We ran mBEEF on triclinic TiTeSe4O12 [P-1, No. 2] (remark: doubtful) and found that its directional harmonic mean hole mass ⟨1/mh*⟩⁻¹ is 1.463 m_0. When neutral Ga on the Al site (Ga_Al) (site 4 of 4) in orthorhombic InGa2Al5N8 [Pmm2, No. 25] (cell size N_atoms = 32) is calculated with RS-DDH, the computed max. energy gap near EF is 3.356 eV and the computed HOMO-LUMO gap is 3.356 eV. In experiments on undoped P (black phosphorus (orthorhombic), Cmce), the band gap is 0.33 eV (4.4 K, scanning tunneling spectroscopy). When the neutral H interstitial (H_i) in orthorhombic P [Amm2, No. 38] (cell size N_atoms = 24) is calculated with HSE06+D3(BJ), the computed max. energy gap near EF is 1.071 eV and the computed HOMO-LUMO gap is 0.000 eV. We ran sX-LDA on monoclinic CsHgFCl2(010) [P21/m, No. 11] (t_film = 6.7 Å) (remark: doubtful: it includes the strain energy of another functional's geometry) and found that its surface energy per unit area is 0.22 J m-2.